Calculated properties

Task: estimate the r2SCAN+rVV10 result for lithium arsenide (Li3As) in P6/mmm, #191.
Answer: volume 21.3 Å³ per atom
Experiment gives Li3As (P63/mmc) a volume of 16.27 Å³/atom (diffraction).

Q: What does DFT-PBE give for SnSi2Ge3 in I-4m2?
A: The volume is 24.5 Å³ per atom.

Q: What does PBE+D3(BJ) give for antimony sulfobromide (SbSBr) in Pnma, #62 ((001)-plane biaxial strain: +0.75%)?
A: The volume is 26.2 Å³ per atom.
When unstrained SbSBr (Pnma) is measured, the volume is 26.01 Å³/atom (diffraction).

Task: estimate the SevenNet-l3i5+D3(BJ) (machine-learned potential) result for Ga2SiO5 in Pnnm, #58.
Answer: volume 11.9 Å³ per atom

Q: What does DFT (LDA) give for CuAu-ordered GaInSb2 ((001)-plane biaxial strain: +2%)?
A: The volume is 31.3 Å³ per atom.

Q: What does DFT-PBE give for Li6MnCl8 in Fm-3m?
A: The volume is 18.6 Å³ per atom.

Task: estimate the DFT-PBEsol result for V3NbSi3Ge in Pm, #6.
Answer: volume 13.9 Å³ per atom

Task: estimate the SevenNet-l3i5 (machine-learned potential) result for Zn2AuPtGe2 in R-3m, #166.
Answer: volume 18.8 Å³ per atom

Task: estimate the GFN1-xTB (tight binding) result for SnSi3Ge4 in P3m1.
Answer: volume 24.3 Å³ per atom

Q: What does DFT-PBE give for Ti2Hf3N5 in R-3m, #166 ((0001)-plane biaxial strain: -2.4%)?
A: The volume is 10.6 Å³ per atom.

Q: What does DFT-PBE give for SnZrPb2O6 in Pmm2, #25?
A: The volume is 14.6 Å³ per atom.

Task: estimate the MACE-MPA-0 (machine-learned potential) result for BiScBa2O6 in P4/mmm, #123.
Answer: volume 15.5 Å³ per atom

Q: What does DFT-PBE give for α-sodium cobalt oxide?
A: The volume is 9.6 Å³ per atom.

Q: What does PET-MAD-S 1.6+D3(BJ) (machine-learned potential) give for bismuth telluroiodide (BiTeI) in P63mc, #186?
A: The volume is 37.8 Å³ per atom.

Q: What does SevenNet-l3i5 (machine-learned potential) give for YGdTe2 in P-6m2, #187 ((11-20)-plane biaxial strain: +1.2%)?
A: The volume is 30.5 Å³ per atom.

Q: What does SevenNet-l3i5 (machine-learned potential) give for NbRu2IrO8 in Cmm2 (+2% uniaxial strain along [001])?
A: The volume is 11.2 Å³ per atom.

Task: estimate the DFT-PBEsol result for Mn3W3B4 in Amm2, #38.
Answer: volume 10.0 Å³ per atom

Q: What does DFT-PBE give for Ag2ZnGe in Fm-3m, #225?
A: The volume is 17.6 Å³ per atom.

Q: What does MACE-MPA-0 (machine-learned potential) give for FeZrSr2O6 in Fm-3m, #225 (ε_[110] = +1.6%, uniaxial)?
A: The volume is 13.3 Å³ per atom.

Q: What does DFT-PBEsol give for Co3Ag in Pmmm?
A: The volume is 12.1 Å³ per atom.

Task: estimate the PBE+U result for VTa3O10 in Amm2, #38.
Answer: volume 16.6 Å³ per atom

Task: estimate the PET-OMat-S (machine-learned potential) result for Ru5Mo3 in Pmm2, #25 ((001)-plane biaxial strain: -3%).
Answer: volume 14.1 Å³ per atom

Q: What does DFT-PBE give for BaSbCl in Cc, #9 (ε_[010] = +1%, uniaxial)?
A: The volume is 38.2 Å³ per atom.

Task: estimate the DFT-PBE result for PtCs2C2 in P-3m1, #164.
Answer: volume 29.9 Å³ per atom
In experiments on it, the volume is 28.71 Å³/atom (diffraction).